Calculated properties

Crystal	Space group	Method	Result	experiment
stishovite (SiO2)	-	HSE	calculated minimum direct band gap 7.77 eV	optical gap = 8.75 eV (single crystal, 290 K, optical absorption threshold)
ordered Mg0.5Zn0.5O	I4_1/amd	HSE	calculated minimum direct band gap 4.88 eV; mass per unit volume 5.31 g/cm^3; decomposition energy ΔEd (compound minus competing phases) 61 meV atom⁻¹	Mg0.5Zn0.5O (alloy, P63mc): band gap = 4.5 eV (film)
calcium protactinium nitride CaPa2N4	Cmcm	HSE	calculated minimum direct band gap 1.91 eV; calculated Eg (with SOC) 1.72 eV	-
NaRbSiO3	P2_1	HSE	calculated minimum direct band gap 5.70 eV	-